First-principles data

NaNb₂O₄ in Pnnm
functional: DFT-r2SCAN
crystal density: 5.10 g/cc
atomization energy per atom: 6.17 eV/atom
electronic DOS g(E_F): 0.46 per eV per atom

KPdF₃ in Pnma
functional: DFT-r2SCAN
max. atomic moment: 1.24 μ_B
μ_0M: 0.00 T

BaPt₃CuAu in P6̄m2
functional: DFT-r2SCAN
mean atomic volume: 19.3 A^3/atom

CsCaFe4As4 in P4/mmm
functional: DFT-r2SCAN
crystal density: 5.43 g/cc
signed distance to the hull of all other phases (positive above): 9 meV/atom
atomization energy per atom: 3.76 eV/atom
electronic DOS g(E_F): 0.57 per eV per atom

CeRhCu in Pnma
functional: DFT-r2SCAN
mean atomic volume: 18.3 A^3/atom

VI₃ in P6₃/mcm
functional: r2SCAN+rVV10
max. atomic moment: 1.96 μ_B

PaNpO2F6 in R-3
functional: DFT-r2SCAN
E_form: -3.80 eV/atom

LiCrGe₂O₆ in C2/c
functional: r2SCAN+U
remark: the magnetic order is undecided
max. atomic moment: 2.39 μ_B
μ_0M: 0.31 T
magnetic energy difference ΔE = E_other − E_FM (lowest-energy other order): 0.0 meV per magnetic atom
measured: LiCrGe2O6 (monoclinic pyroxene, low-temperature, P21/c): ordered moment 2.33 μB (powder, for Cr, neutron diffraction)

Na₂Co₃F₁₂ in P1
functional: r2SCAN+U
E_form: -2.21 eV/atom

Tl₂BaHgF₆ in R3̄
functional: r2SCANh
mean atomic volume: 20.6 A^3/atom

Gd2ZnSi2 in P4/mbm
functional: DFT-r2SCAN
mean atomic volume: 20.8 A^3/atom

FeSbO4 in Pnc2
functional: r2SCAN+U
E_form: -1.68 eV/atom